Simulation summary

| compound | symmetry | case | functional | remark | result | observed |
|---|---|---|---|---|---|---|
| TlPb3Cu2GaSiO8 | P-1 | - | r2SCAN+U | - | incompressibility 19 GPa | - |
| Pt3Te26 | C2/m | - | r2SCAN+rVV10 | - | ρ 6.95 g/cm3; energy relative to competing phases 104 meV per atom; cohesive energy Ec 2.88 eV atom⁻¹; D(EF) 0.47 per eV per atom | - |
| ordered PbSe0.5S0.5 | R-3m | - | DFT-HSE06 | - | calculated band-gap energy 0.8 eV | PbSe0.5S0.5 (alloy, Fm-3m): band gap = 0.33 eV (300 K) |
| In2N (indium nitride) | P-3m1 | - | DFT-r2SCAN | - | incompressibility 74 GPa | - |
| L12 TiZn3 | Pm-3m | - | DFT-r2SCAN | - | G 47 GPa; Young's modulus (Y) 124 GPa | - |
| Sc2InS4 | C2/m | - | DFT-r2SCAN | - | volume 23 Å3/atom | - |
| PbSb2O6-type CaSb2O6 | - | temperature: 300 | Boltzmann equation in r2SCAN | - | r2SCAN BTE lattice thermal conductivity at 300 K, averaged over x, y and z 13.15 W/mK; lattice thermal conductivity along the least conductive direction at 300 K (r2SCAN) 6.10 W/mK; κph anisotropy ratio (max/min, 300 K, r2SCAN-BTE) 2.73; average phonon linewidth-to-frequency ratio at 300 K from the Boltzmann transport equation with r2SCAN 0.85 %; fraction of the phonon thermal conductivity carried by interband tunneling at 300 K (r2SCAN BTE) 1.65 % | - |
| BaAu2SnTe4 | I222 | - | DFT-HSE06 | - | calculated direct band gap 0.67 eV | - |
| Hf2TiB4N | R-3m | - | DFT-r2SCAN | - | volume 10 Å3/atom | - |
| Re8CuSi5 | P4/mmm | - | DFT-r2SCAN | - | calculated band-gap energy 0.0 eV | - |
| Zn2Ti5O12 (zinc titanium oxide) | R-3 | - | r2SCANh | - | calculated band-gap energy 3.9 eV | - |
| TiS3 (titanium sulfide) | P21/m | temperature: 600, bands: hse06, doping: 21 | r2SCAN's bands fitted to HSE06's (with spin-orbit coupling) | - | signed HSE06+SOC energy gap of the underlying bands (negative = overlap) 1.08 eV | - |
| NiGeO3 | C2/c | temperature: 300 | Boltzmann equation in the hybrid HSE06 | - | mean fractional phonon linewidth ⟨Γ/ω⟩ at T = 300 K from HSE06 1.3 %; HSE06 coherence fraction κC/(κP + κC) at 300 K 4.00 % | - |
| MnPdPt2O6 | Cmmm | temperature: 300, grain: 100 | r2SCAN+U | without scattering by spins | maximum directional κL at 300 K from the r2SCAN+U phonon Boltzmann transport equation 38.68 W/mK; average lattice thermal conductivity of the isotopically pure crystal at 300 K (BTE, r2SCAN+U) 28.83 W/mK; lattice thermal conductivity along the a axis at 300 K from the Boltzmann transport equation with r2SCAN+U 26.67 W/mK; lattice contribution to the thermal conductivity along b at 300 K (Peierls–Boltzmann equation, r2SCAN with a Hubbard U correction) 19.52 W/mK; r²SCAN+U Boltzmann transport lattice thermal conductivity κ_lat along [001] at 300 K 38.68 W/mK | - |
| (10-11) intermetallic Au3Hg surface | P-3m1 | - | DFT-r2SCAN | - | E_vac − EF 4.5 eV | - |
| Hf2Ge3 (hafnium germanide) | Pmmn | (112) facet | r2SCAN+rVV10 | - | E_vac − EF 4.4 eV | - |
| ordered TlIn0.5Ga0.5Te2 | P4/nbm | temperature: 600, bands: hse06, carriers: electrons, doping: 19 | AMSET without the carriers' screening of phonons (r2SCAN's bands fitted to HSE06's, with spin-orbit coupling) | - | AMSET-predicted Seebeck coefficient α at 600 K for 10¹⁹ cm⁻³ electron doping -411 μV/K; (S²σ)_max (n-type, T = 600 K, AMSET) 18.5 μW/(cm K²); n-type PF_max at 600 K (AMSET, best axis) 24.7 μW/(cm K²); AMSET peak σS² along the most favourable axis divided by σS² along the least favourable axis at equal n-type doping and 600 K 1.6; peak n-type ZT at 600 K with an assumed lattice thermal conductivity 0.71 | - |
| CdZn2TeIBr3 | Imm2 | pair: Br I | PET-MAD, in a cluster expansion on structures that the potential relaxed and DFT didn't | - | cluster-expansion antisite content at 1000 K based on a machine-learning force field 72.4 %; E_ord (MLIP-CE) 0.0 meV per atom | - |
| paramontroseite VO2 | - | - | DFT-r2SCAN | - | maximum local moment m_max 0.85 Bohr magnetons; saturation magnetisation μ_0M_s 0.37 T; modulus of the electron spin polarization P(EF) 100 %; energy of the lowest non-ferromagnetic order relative to the ferromagnetic state 14 meV per magnetic atom | - |
| KTlGa2Te3 (potassium thallium gallium telluride) | P2/m | (11-1) facet | r2SCAN+rVV10 | - | surface energy per unit area 0.4 J m⁻² | - |
| B6TeO12 | R-3 | - | DFT-HSE06 | - | calculated band-gap energy 5.6 eV | - |
| BiGaSb2O8 | C2/c | - | DFT-r2SCAN | - | incompressibility 145 GPa | - |
| Ac3S4 (actinium sulfide) | Pnma | - | r2SCAN+rVV10 | - | ρ 6.81 g/cm3; energy relative to competing phases 28 meV per atom; cohesive energy Ec 5.85 eV atom⁻¹; D(EF) 0.13 per eV per atom | - |
| Zr3B4N | P-6m2 | - | DFT-r2SCAN | - | incompressibility 247 GPa | - |